| crystal | space group | system | theory | result | observed |
|---|---|---|---|---|---|
| Hf2InC MAX phase | P63/mmc | - | WC | electronic DOS in a window of about ±0.4 eV centered on the Fermi energy 0.268 states/eV per atom | - |
| CoNiGeSi | P21/m | (010) surface, 8.1 Å film | GGA-PBEsol | surface formation energy 2.1 J/m2 | - |
| (111) Ru₃Sb surface | Pm-3m | 6.8 Å thick film | GGA-PBEsol | average distance from each atom to its closest neighbor 2.670 angstrom; distance between the top and bottom atomic planes of the slab 4.656 angstrom; shortest interatomic distance d_min 2.648 angstrom | - |
| copper germanium selenide | Cc | - | GGA-PBEsol | V/N 21 Å3/atom | volume = 21.48 Å³/atom (293 K, diffraction) |